First-principles data

In experiments on unstrained SrTiO3 (cubic perovskite, Pm-3m), the highest zone-centre phonon is 544 cm⁻¹ (single crystal, 300 K, infrared ellipsometry). When SrTiO3 (space group P4mm) (+1.6% biaxial strain in the (001) plane, other dimensions held) is calculated with r2SCAN meta-GGA (remark: without LO-TO splitting), the highest optical phonon frequency at Γ is 536 cm-1.

When Zr2AlC MAX phase (space group P63/mmc) is calculated with GGA-PBE, the ΔH$_{f}$ is -0.71 eV atom⁻¹.

When Cr1 O3 Pd1 (space group C2/c, no. 15) is calculated with PBE+U, the unit-cell edge length a is 5.805 Å, the cell parameter along the b axis is 9.370 Å, the lattice constant c is 12.80 Å and the cell angle beta (conventional cell) is 101.5 deg.

In experiments on SiC (phase not stated), the bulk modulus is 214 GPa (ceramic, armour-grade tile, density 3.155 g/cm3, ultrasonic). We ran rev-vdW-DF2 on 2H-SiC (space group P63mc) (started as wurtzite) and found that its bulk modulus B$_{0}$ is 216 GPa.

When Cu5 In3 O4 (space group Pm, no. 6) (external pressure of 1.5 GPa) is calculated with HSE06 hybrid DFT (remark: doubtful: the step to a band edge, which was taken from another method's bands, may not hold here), the calculated E$_{gap}$ is 0.60 eV.

When Al8 As5 P3 (space group Amm2, no. 38) is calculated with GFN1-xTB (tight binding), the θ$_{D}$ from the mean sound velocity is 371.7 K.

When Co1 Mn2 Ni1 (space group Pmmm, no. 47) (biaxial ε$_{∥}$ = +1%, (001) plane) is calculated with GGA-PBEsol, the volume per atom is 10.8 A^3/atom.

We ran PBE+U on Cr1 O5 Sc2 (space group Cmc2$_{1}$, no. 36) and found that its largest atomic spin magnetic moment is 2.140 μ_B.

When B1 N1 Si2 (space group Pmm2, no. 25) is calculated with DFT-LDA, the DOS within ~0.2 eV of E$_{F}$ is 0.180 states/eV per atom and the average v$_{F}$ is 8.109 10⁵ m/s.

When MoVTe4 (space group P-6m2) (+1.5% biaxial strain in the (0001) plane, other dimensions held) is calculated with r2SCAN meta-GGA, the net magnetization is 0.17 μB/atom.

When HgZn3Se2Te2 (space group Pmm2) (-1% biaxial strain in the (001) plane) is calculated with r2SCAN meta-GGA, the calculated smallest valence-to-conduction band gap at the same k-point is 0.695 eV.

We ran PBE+D3(BJ) on S5 Se1 Sn3 (space group P3m1, no. 156) (uniaxially strained by +2% along [11$\bar{2}$0]) and found that its calculated E$_{gap}$ is 0.67 eV.

We ran PET-OMat-S (machine-learned potential) on Ga3V3N8 (space group Pm) (+1.5% uniaxial strain along [001]) and found that its volume per atom is 12.9 A^3/atom.

As measured, Cu1 Ga1 Se2 (I-42d) has a volume of 21.76 Å³/atom (293 K, diffraction). When Cu1 Ga1 Se2 (space group P4/mmm, no. 123) is calculated with PET-MAD-S 1.6 (machine-learned potential), the volume per atom is 18.2 A^3/atom.

When Heusler MnCo$_{2}$Sb (space group Fm$\bar{3}$m, no. 225) is calculated with WC, the average v$_{F}$ is 3.416 10⁵ m/s and the largest atomic spin magnetic moment is 3.303 μ_B.

We ran GGA-PBEsol on cubic K$_{2}$SnBr$_{6}$ (biaxial ε$_{∥}$ = +0.8%, (001) plane) and found that its CBM effective mass is 0.29 m₀.